Computed values

Crystal & Symmetry & System & Method & Remark & Volume [Å³/atom] & experimental value \\
\hline
LuRu & Pm-3m & - & r2SCAN meta-GGA & - & 18.3 & volume = 18.45 Å³/atom (diffraction) \\
Gd-Rh-Al compound Gd2Rh3Al & R-3m, no. 166 & under an applied pressure of 7.5 GPa & MACE-MPA-0 (machine-learned potential) & - & 17.5 & - \\
PdInSn4 & P4/mmm & - & SCAN+rVV10 & - & 25.8 & - \\
CaGa2S4 (calcium gallium sulfide) & I422, no. 97 & - & MS2 & - & 22.0 & CaGa2S4 (P21/c): volume = 22.55 Å³/atom (270 K, diffraction) \\
KTaO3 & Cmmm & - & GGA-PBEsol & - & 13.3 & KTaO3 (Pm-3m): volume = 12.69 Å³/atom (298 K, diffraction) \\
AgYPo2 & R-3m, no. 166 & - & r2SCAN meta-GGA & - & 31.5 & - \\
La-Co-Zn compound LaCoZn3 & Pm-3m, no. 221 & under an applied pressure of 15 GPa & r2SCAN meta-GGA & - & 16.9 & - \\
B2 RuAl & Pm-3m, no. 221 & (110)-plane biaxial strain: +1.6% & GGA-PBEsol & - & 13.4 & unstrained RuAl (Pm-3m): volume = 13.39 Å³/atom (diffraction) \\
Mn-Co-Pt-Pd compound Mn2CoPt2Pd3 & Amm2, no. 38 & under an applied pressure of 10 GPa & GGA-PBEsol & - & 13.2 & - \\
Hg2Be3Se3Te2 & Cm, no. 8 & - & r2SCAN meta-GGA & - & 23.7 & - \\
Ta-Ni-Ag-Al compound TaNiAgAl & F-43m, no. 216 & - & EAM (force field) & - & 15.7 & - \\
Pt-Zn-Ag compound PtZn2Ag2 & Cm, no. 8 & - & GGA-PBEsol & doubtful: it relaxed to a cell whose proportions differ from the given one's by over 8% & 15.0 & - \\